Simulation summary

Cs2HgCl4 in Pnma by vdW-DF3-opt2 => volume 34.4 Å3/atom; vs experiment: volume 35.14 Å³/atom (diffraction)